| Compound | Symmetry | Theory | Result | experiment |
|---|---|---|---|---|
| CuB2O4 (copper metaborate) | I-42d, No. 122 | RPBE | formation enthalpy -1.73 eV/atom | - |
| Li2GeO3 (lithium metagermanate) | Cmc2_1, No. 36 | r2SCANh | cell length a 9.563 Å; length of lattice vector b 5.435 Å; c 4.835 Å | a = 9.634, b = 5.481, c = 4.843 Å (diffraction, on the paper's own axes) |